## monoclinic Ba2Mg2Au2Si3Ge in C2
MS2 results
average DOS within approximately ±0.4 eV of the Fermi level: 0.288 states/eV per atom

## rhombohedral V2Ta3Nb2C7 in R3m, O replacing C (O_C) (site 3 of 7), 14.3% O
DFT-PBEsol results
average DOS within approximately ±0.4 eV of the Fermi level: 0.471 states/eV per atom

## tetragonal La4Bi3Te in I4/mmm, Pb replacing Bi (Pb_Bi) (site 2 of 2), 16.7% Pb
DFT (r2SCAN) results
average DOS within approximately ±0.4 eV of the Fermi level: 0.257 states/eV per atom

## TaNb2Si2 in P4/mbm, neutral Nb vacancy, 30-atom cell
TM results
average DOS within approximately ±0.4 eV of the Fermi level: 0.445 states/eV per atom

## Cu4Al7NiO16 in Cmm2, close pair
optPBE-vdW results
average DOS within approximately ±0.4 eV of the Fermi level: 0.443 states/eV per atom
spin polarisation in the vicinity of the Fermi level: -63.81 %
total spin magnetic moment of the cell: 5.994 Bohr magnetons
highest spin magnetic moment among all atomic sites: 0.602 Bohr magnetons

## AlB2-type CrB2
hybrid DFT (HSE06) results
average DOS within approximately ±0.4 eV of the Fermi level: 0.176 states/eV per atom
spin polarisation in the vicinity of the Fermi level: 14.06 %
highest spin magnetic moment among all atomic sites: 2.453 Bohr magnetons
experimental value: ordered moment 0.5 μB (hexagonal C32 (AlB2-type), single crystal, for Cr, neutron scattering)

## monoclinic ZrW2MoS8 in Cm, neutral Li interstitial (Li_i), 24-atom cell
HSE03 results
remark: doubtful: the cells may differ in a second way, such as a distortion that only some of them made, so their differences needn't come from the stated change
average DOS within approximately ±0.4 eV of the Fermi level: 0.143 states/eV per atom

## monoclinic Si7C in Pm, Mg replacing Si (Mg_Si) (site 2 of 7), 1 in 28
HISS results
average DOS within approximately ±0.4 eV of the Fermi level: 0.068 states/eV per atom

## tetragonal ScRh2CoC in P4/mmm
DFT (r2SCAN) results
average DOS within approximately ±0.4 eV of the Fermi level: 0.384 states/eV per atom

## rhombohedral CaRuGa2 in R-3m
hybrid DFT (HSE06) results
average DOS within approximately ±0.4 eV of the Fermi level: 0.393 states/eV per atom

## Zr3GaN2 in P63/mmc, Zn substituting for Ga, 1 in 6
hybrid DFT (HSE06) results
average DOS within approximately ±0.4 eV of the Fermi level: 0.387 states/eV per atom

## orthorhombic Ta2WMoS8 in Imm2
HSEsol results
average DOS within approximately ±0.4 eV of the Fermi level: 0.291 states/eV per atom